Computed values

AuCuSn₃ (P1̄, triclinic), (100) surface, 7.7 Å film
functional: HSEsol
theoretical band gap: 0.00 eV

PtPd (P6̄m2, hexagonal), (112̄0) surface, 12.2 Å film
functional: r2SCAN+SOC
theoretical band gap: 0.00 eV

MgYPt₄Al₂, (112̄0) surface slab, about 9 Å thick (on the ordered crystal's own axes), with Li for the outermost Mg
functional: HSE
theoretical band gap: 0.00 eV

In₃GaP₄ (I4̄2m, tetragonal), (100) surface, 14.4 Å film
functional: HSE
theoretical band gap: 1.86 eV
measured: In0.75Ga0.25P (P63mc): band gap 1.6 eV (nanostructure, 10 K, photoluminescence assigned to band-to-band emission)

orthorhombic LaTaO₄
functional: HSE
theoretical band gap: 5.05 eV

MgCuP (P6₃mc, hexagonal), (101̄0) surface, 10.2 Å film
functional: r2SCAN+rVV10
theoretical band gap: 0.00 eV

V₇W₂Mo₂ (C2/m, monoclinic), (100) surface, 10.8 Å film
functional: GGA-PBEsol
theoretical band gap: 0.00 eV

Ni₄Pd (Immm, orthorhombic)
functional: HSEsol
theoretical band gap: 0.00 eV

InGa₄P₂Sb₃ (R3m, rhombohedral), (112̄0) surface, 6.3 Å film
functional: HSE
theoretical band gap: 0.76 eV

YPt₂Ge (Pnma, orthorhombic), (001) surface, 8.3 Å film
functional: r2SCAN+SOC
theoretical band gap: 0.00 eV

K₂MnI₂Cl₄ (I4/mmm, tetragonal)
functional: HSE
theoretical band gap: 0.48 eV

Gd2S3-type Y₂O₃
functional: r²SCAN
theoretical band gap: 3.30 eV
measured: Y2O3 (cubic, Ia-3): band gap 5.6 eV

MgHgZn₆S₄Te₄ (Pm, monoclinic)
functional: r2SCAN0
remark: doubtful
theoretical band gap: 1.50 eV

Cs₂MgCrH₆ (P3̄m1, trigonal)
functional: HSE
theoretical band gap: 2.05 eV

Na₄TlI₅ (Immm, orthorhombic), (100) surface, 9.1 Å film
functional: mTASK
theoretical band gap: 4.88 eV

Nb₈Mo (I4/mmm, tetragonal), (100) surface, 9.8 Å film
functional: r2SCAN+SOC
theoretical band gap: 0.00 eV

YAu₂In, (110) surface slab, about 7 Å thick, with Hg for the outermost Au
functional: GGA-PBEsol
theoretical band gap: 0.00 eV

BaCaPt (P4/nmm, tetragonal), (100) surface, 4.7 Å film
functional: r2SCAN+rVV10
theoretical band gap: 0.00 eV

RbNa₂NiO₂ (I4/mmm, tetragonal), (100) surface, 4.6 Å film
functional: HSE
theoretical band gap: 1.28 eV

Ge₃As₂P (C2/m, monoclinic)
functional: HSEsol
theoretical band gap: 1.06 eV

InAl4N5 (I-4), (100) surface, 14.2 Å film
functional: HISS
theoretical band gap: 2.69 eV
measured: Al0.8In0.2N (alloy, P63mc): band gap 4.44 eV (film, in the basal plane, 300 K, spectroscopic ellipsometry)

NiGeP₃ (Cc, monoclinic), (010) surface, 21.1 Å film
functional: GGA-PBEsol
theoretical band gap: 0.00 eV

CaYPt₂ (P4/mmm, tetragonal), (110) surface, 9.8 Å film
functional: HSE
theoretical band gap: 0.00 eV

Zn₃Cd₅Te₈ (P1, triclinic)
functional: GGA-PBEsol
theoretical band gap: 0.86 eV